Computed values

When germanium diarsenide (GeAs₂) (Pa-3, No. 205) is calculated with LDA (remark: without LO-TO splitting), the highest zone-center phonon is 251 cm⁻¹.

When Sc₃N₂ (P-3m1, No. 164) ((0001) biaxial strain, ε = +1%) is calculated with r2SCAN, the density of states within about 0.2 eV of the Fermi level is 0.325 states/eV per atom, the energy relative to the unstrained cell is 3.196 meV/atom and the mean in-plane stress, positive in tension is 3.548 GPa.

We ran LDA on ScAsSe3 (P21/m) and found that its volume is 23.1 Å³ per atom.

We ran PET-OMat-S (machine-learned potential) on Na₂LaBiS₄ (P2/m, No. 10) and found that its volume is 25.1 Å³ per atom.

We ran PBEsol on C (Fd-3m) (+2.4% uniaxial strain along [111]) (remark: without LO-TO splitting) and found that its highest zone-center phonon is 1304 cm⁻¹. Experiment gives unstrained C (diamond, Fd-3m) a highest zone-centre phonon of 1332 cm⁻¹ (single crystal, T2g, Raman).

When In₃BP₄ (R3m, No. 160) is calculated with PBEsol (remark: without LO-TO splitting), the highest zone-center phonon is 712 cm⁻¹.

We ran r2SCAN on MnSi₄ (I4/mmm, No. 139) and found that its density is 3.792 g/cm³, its mean distance to the nearest neighbour is 2.346 Å and its mean distance from Mn to its 8 nearest neighbours is 2.346 Å.

We ran GW (G₀W₀@r²SCAN) on ZrS2 (R-3m) (+1% biaxial strain in the (0001) plane, other dimensions held) and found that its calculated smallest direct gap is 2.540 eV.

We ran PBEsol on HfReB₂ (Amm2, No. 38) (remark: without LO-TO splitting) and found that its highest zone-center phonon is 673 cm⁻¹.

We ran PBEsol on CaMg₅Se₆ (C2/m, No. 12) and found that its static dielectric constant is 17.5.

When KSeO₂H (P2₁/m, No. 11) is calculated with HSE06, the lowest optical phonon at the zone centre (negative if imaginary) is 45.63 cm⁻¹.

We ran PET-OMAD-S (machine-learned potential) on MgZnGa (F-43m, No. 216) and found that its formation energy is -0.05 eV per atom.

When RbNaMg2As2 (P4mm) is calculated with r2SCAN, the volume is 27.0 Å³ per atom.

When Nb2Ni2GeSi (P4mm) is calculated with r²SCAN-L, the formation energy is -0.54 eV per atom.

We ran MGGAC on Cs₃F₂Cl (P-3m1, No. 164) and found that its calculated smallest direct gap is 6.248 eV.

When ScPd₂Al₃ (P6/mmm, No. 191) is calculated with HSE06, the volume is 16.6 Å³ per atom.

When Ta₇WN₈ (P-3m1, No. 164) is calculated with optB88-vdW (remark: doubtful: it includes the strain energy of another functional's geometry), the energy of mixing from WN and TaN in the P63mc structure is -8.904 meV/atom.

We ran rev-vdW-DF2 on Janus SnSSe (uniaxial [11-20] strain of +3%, laterally clamped) and found that its calculated band gap is 0.58 eV. When SnSSe (alloy, P-3m1) is measured, the band gap is 1.59 eV (nanostructure, diffuse reflectance).

When Cu₄AgIn (Cmmm, No. 65) is calculated with OFR2, the calculated band gap is 0.00 eV.

When ScZrW4 (F-43m) (-1.5% biaxial strain in the (111) plane) is calculated with r2SCAN, the lattice constant a is 7.572 Å, the density is 13.34 g/cm³, the mean distance to the nearest neighbour is 2.810 Å, the shortest distance from W to its first shell of neighbours is 2.647 Å, the longest distance from W to its first shell of neighbours is 2.708 Å and the strain normal to the (111) plane is 1.319 %.

We ran r²SCAN+D3(BJ) on K4SeSO6 (P3m1) (-3% biaxial strain in the (0001) plane, other dimensions held) and found that its static dielectric constant is 6.3.

When TiFeCoSi (F-43m) is calculated with BEEF-vdW, the density of states within about 0.2 eV of the Fermi level is 0.495 states/eV per atom, the mean Fermi velocity is 2.239 10⁵ m/s, the spin polarisation near the Fermi level is 99.63 % and the largest spin moment on one atom is 0.632 μB.

We ran PET-MAD-S 1.6 (machine-learned potential) on MgCdSi2Sb4 (I-4) and found that its formation energy is -0.05 eV per atom.

When Na₂MgSnSe₄ (I-4, No. 82) is calculated with HISS, the calculated band gap is 3.11 eV.

We ran HSE06 on BaCaS₂ (R-3m, No. 166) and found that its lattice constant a is 4.272 Å, its lattice constant c is 21.08 Å, its density is 3.611 g/cm³, its mean distance to the nearest neighbour is 2.979 Å, its shortest distance from Ca to its first shell of neighbours is 2.925 Å and its longest distance from Ca to its first shell of neighbours is 2.925 Å.

We ran PBEsol on AlTlBi₂ (I-42d, No. 122) and found that its lowest optical phonon at the zone centre (negative if imaginary) is 12.97 cm⁻¹.

We ran PET-OMAD-S (machine-learned potential) on Ba₂MgCa (Imm2, No. 44) and found that its volume is 40.5 Å³ per atom.

We ran r2SCAN on full-Heusler LuPd₂Sn (shear strain of +0.75% between the [001] and [110] directions) (remark: without LO-TO splitting) and found that its highest zone-center phonon is 137 cm⁻¹.

We ran PBEsol on dimolybdenum nitride (Mo₂N) (P6₃/mmc, No. 194) (remark: without LO-TO splitting) and found that its highest zone-center phonon is 573 cm⁻¹.

When MgScZr (P3m1, No. 156) is calculated with HSE06 (remark: doubtful), the mean Fermi velocity is 2.255 10⁵ m/s.

When RuAuZn₂ (P4/mmm, No. 123) is calculated with HSE06 (remark: without LO-TO splitting), the highest zone-center phonon is 225 cm⁻¹.

When Al₈P₃As₄Sb (Pm, No. 6) is calculated with PET-OMat-S+D3(BJ) (machine-learned potential), the transverse speed of sound in a polycrystal is 3.412 km/s and the elastic Debye temperature is 400.9 K.